compound  symmetry  system  method  remark  result  measured
B2 HgCa  -  gallium substitutional on mercury, substitution level 1/16  DFT (PBEsol)  -  substitution energy 0.40 eV  -
ZnMgSe2  P6_3mc  -  DFT (PBEsol)  -  lattice parameter a 4.081 Å; unit cell dimension c 13.43 Å; crystal density 4.246 g/cm³; average nearest-neighbor distance ⟨dNN⟩ 2.472 Å; shortest interatomic distance 2.439 Å  -
B2 MnPd  Pm-3m  (110) surface, 13.0 Å film  LDA (VWN)  not the ground state  net magnetic moment μ 2.20 μB/atom  -
HgZn2SeTe2  Imm2  (100) surface, 4.3 Å film  HSE06@PBE  -  EA 3.44 eV  -
rock-salt MgS  Fm-3m  (001) surface, 7.8 Å film  DFT (r2SCAN)  doubtful: it includes the strain energy of another functional's geometry  E_surf 0.52 J/m2  -
SnS2  I-42d  (110) surface, 9.5 Å film  DFT (PBE)  -  calculated Eg (direct) 1.362 eV  bulk SnS2 (CdI2 type (C6), P-3m1): smallest direct gap 2.88 eV (direct transition, optical absorption)
ZrNF  P21/c  (001) surface, 10.6 Å film  DFT (PBEsol)  -  E_surf 2.09 J/m2  -
Pd8PI  P-4  tellurium substitutional on phosphorus, substitution level 1/4  PET-OMat-S (machine-learned potential)  -  substitution energy 1.50 eV  -
Sb2Te3  -  bromine substitutional on tellurium (6-fold site) in a sheet, x_Br = 8.33%  hybrid DFT (HSE06)  doubtful  net magnetic moment of the simulation cell (spin only) 0.500 Bohr magnetons; maximum site-projected spin moment 0.026 Bohr magnetons  -
SnGa4Ba  P3m1  (11-20)-oriented surface, film 7.1 angstroms in thickness  DFT (r2SCAN)  -  density of electronic states g(E) within roughly 0.2 eV on either side of the Fermi level 0.218 states/eV per atom  -
hcp Pd  -  -  optB86b-vdW  doubtful  mean Fermi velocity ⟨vF⟩ 2.435 10⁵ m/s  -
orthorhombic CaF2  -  (010)-oriented surface, film 7.3 angstroms in thickness  DFT (PBE)  -  ionization energy 7.97 eV  CaF2 (Fm-3m): ionisation energy 11.96 eV (printed as work function, Fermi energy plus half the gap)
D019 Cd3Mg  -  (0001)-oriented surface, film 10.1 angstroms in thickness  PET-OMat-S (machine-learned potential)  -  E_surf 0.35 J/m2  -
TiZrSi2  Pmc2_1  neutral vacant titanium site, 32-atom host supercell  DFT (r2SCAN)  -  density of electronic states g(E) within roughly 0.4 eV on either side of the Fermi level 0.416 states/eV per atom  -
ZrSiC2  Pmc2_1  (010)-oriented surface, film 6.2 angstroms in thickness  DFT (PBE)  -  calculated energy band gap 0.28 eV  -
Nb2Ti4C3N3  Pm  tungsten substitutional on titanium (site 4 of 4), x_W = 25%  DFT (PBEsol)  -  lattice parameter a 5.289 Å; lattice constant b 3.049 Å; unit cell dimension c 7.502 Å; average distance from the impurity site to the 6 nearest atoms 2.156 Å; ΔV/V (per-atom volumes) 0.629 %  -
CoAgO2  R-3m  (11-20)-oriented surface, film 8.5 angstroms in thickness  DFT (PBEsol)  doubtful: the gap is so narrow that the bands may be crossed or inverted  calculated energy band gap 0.02 eV  -
CrSiTe3  R-3  -  r2SCAN+rVV10  -  maximum site-projected spin moment 3.200 Bohr magnetons  ordered moment 2.86 μB (layered rhombohedral, single crystal, for Cr, 2 K, dc magnetization)
FeTaN2  P-6m2  (11-20) surface, 5.9 Å film  DFT (PBE)  -  work function 3.84 eV  -
NbTaY2O8  C2  -  DFT (r2SCAN)  -  mean Ta–neighbor distance (4 nearest neighbors) 1.898 Å; mean Nb–neighbor distance (4 nearest neighbors) 1.890 Å  -
GeSi5C5Sn  P3m1  neutral H interstitial, 36-atom cell  DFT (PBEsol)  doubtful: the cells may differ in a second way, such as a distortion that only some of them made, so their differences needn't come from the stated change  maximum host-atom displacement 0.940 Å  -
SrPd2Ge2  I4/mmm  As substituting for Ge, 1 in 10  optB88-vdW  doubtful: it includes the strain energy of another functional's geometry  substitution energy -0.21 eV  -
ZnMgF4  Cmmm  neutral hydrogen interstitial defect, -2% biaxial strain in the (001) plane ({001} in the parent tetragonal cell), 24-atom supercell  DFT (PBE)  -  net magnetic moment of the simulation cell (spin only) 1 Bohr magnetons  -
TaTe2  P6_3mc  nanosheet, 4-layer stack  PBE+D3(BJ)  -  average nearest-neighbor distance ⟨dNN⟩ 2.788 Å; thickness between the outermost atoms 23.67 Å; avg. interlayer spacing 6.652 Å  -